First-principles data

Crystal & Space group & System & Method & Remark & Result & measured \\
\hline
AlN & P4$_{2}$/mnm, #136 & at 3 GPa & DFT (PBEsol) & without LO-TO splitting & highest optical phonon frequency at Γ 818 cm⁻¹ & AlN (F-43m): highest zone-centre phonon = 646 cm⁻¹ (film, infrared spectroscopic ellipsometry) \\
Hf3S2Se3Te & P3m1 & - & DFT (r2SCAN) & - & electronic density of states near the Fermi level (within about 0.2 eV) 0.167 states/eV per atom & - \\
Cd$_{5}$S$_{3}$Te$_{2}$ & I-4m2, #119 & - & Stillinger-Weber (force field) & - & Hill shear modulus 28.06 GPa; isotropic Young's modulus in the Voigt–Reuss–Hill (VRH) scheme 71.16 GPa; C11 84.43 GPa; C12 27.95 GPa; C13 37.76 GPa; C33 85.52 GPa & - \\
W$_{2}$Nb$_{2}$GeSi$_{7}$ & P4mm, #99 & - & DFT (r2SCAN) & - & basal-plane resistivity due to electron-phonon scattering at 300 K 13.19 μΩ·cm; phonon-limited resistivity along the c axis at 300 K 45.78 μΩ·cm; λ 0.207; electronic mean free path at T = 300 K 12.91 nm & - \\
Ni$_{2}$Ga$_{2}$Pb & P-3m1, #164 & - & DFT (PBEsol) & - & bulk modulus K 109 GPa & - \\
CrNi$_{2}$PtN & P4/mmm, #123 & - & DFT (PBEsol) & - & electronic density of states near the Fermi level (within about 0.4 eV) 1.091 states/eV per atom; spin polarization ratio near the Fermi energy 26.39 %; ω$_{max}$(Γ) of the simulation cell 740.7 cm⁻¹; max. atomic spin moment m$_{s}$ 1.496 μB & - \\
Ba$_{2}$Sc$_{2}$P$_{2}$N & I4/mmm, #139 & - & DFT (PBEsol) & doubtful & lattice parameter c 19.61 Å & - \\
SnGeO$_{4}$ & I-4m2, #119 & -2.4% biaxial strain in the (001) plane & hybrid DFT (HSE06) & - & computed E$_{g}$^dir 3.867 eV & - \\
MgMoO$_{4}$ & Cmcm, #63 & - & r2SCAN+rVV10 & - & electron effective mass 3.13 m_e & - \\
Sn2GeSi2 & R-3m & - & PET-MAD-S 1.6 (machine-learned potential) & - & bulk modulus K 59 GPa & - \\
La7GaO12 & P1 & - & DFT (r2SCAN) & - & bulk modulus K 103 GPa & - \\
Ti4TaC4 & I4/m & - & vdW-DF3-opt2 & - & computed band gap 0.0 eV & - \\
SrCaZr$_{2}$O$_{6}$ & Imm2, #44 & - & rigid-ion Morse (force field) & - & lowest zone-center optical phonon frequency (negative if imaginary) 72.12 cm⁻¹ & - \\
CuAsTe & P-3m1 & - & DFT (r2SCAN) & - & crystallographic density D$_{x}$ 5.898 g/cm³; mean nearest-neighbour distance 2.393 Å; lattice constant a 4.152 Å; lattice parameter c 10.04 Å; average Te-site bond length (4 nearest neighbors) 2.590 Å & - \\
AcAgOSe & P4/nmm, #129 & - & DFT (r2SCAN) & without LO-TO splitting & highest optical phonon frequency at Γ 425 cm⁻¹ & - \\
chalcopyrite CuInSe$_{2}$ & - & - & DFT (PBEsol) & - & bulk modulus K 63 GPa & bulk modulus = 48 GPa (chalcopyrite) \\